DFT results

[r²SCAN] NbFe2 (Fd-3m): mean atomic volume = 13.7 Å^3/atom
[r²SCAN] HfTa8Al (C2/m): mean atomic volume = 18.2 Å^3/atom
[r²SCAN] Mg2HfB3 (P-3m1): mean atomic volume = 12.9 Å^3/atom
[r²SCAN] KAcSiO4 (Pnma): mean atomic volume = 14.7 Å^3/atom
[r²SCAN] Pd6GaSb (P4/mmm): mean atomic volume = 15.4 Å^3/atom
[r²SCAN] BaWS4 (P21/c): mean atomic volume = 28.4 Å^3/atom
[r2SCAN+U] DyFeO3 (Pnma): mean atomic volume = 11.2 Å^3/atom; vs experimental value: volume 11.31 Å³/atom (293 K, diffraction)
[r²SCAN] Mg2P3Br (C2/c): mean atomic volume = 22.8 Å^3/atom
[r²SCAN] CaIrAs (Pnma): mean atomic volume = 18.6 Å^3/atom
[r2SCAN+rVV10] anorpiment (As2S3) (P-1): mean atomic volume = 24.7 Å^3/atom; vs experimental value: volume 24.42 Å³/atom (diffraction)
[r2SCAN+rVV10] Na3Mg4CdOF11 (Pm): mean atomic volume = 11.1 Å^3/atom
[r2SCAN+rVV10] CaHgC4 (Fmmm): mean atomic volume = 14.1 Å^3/atom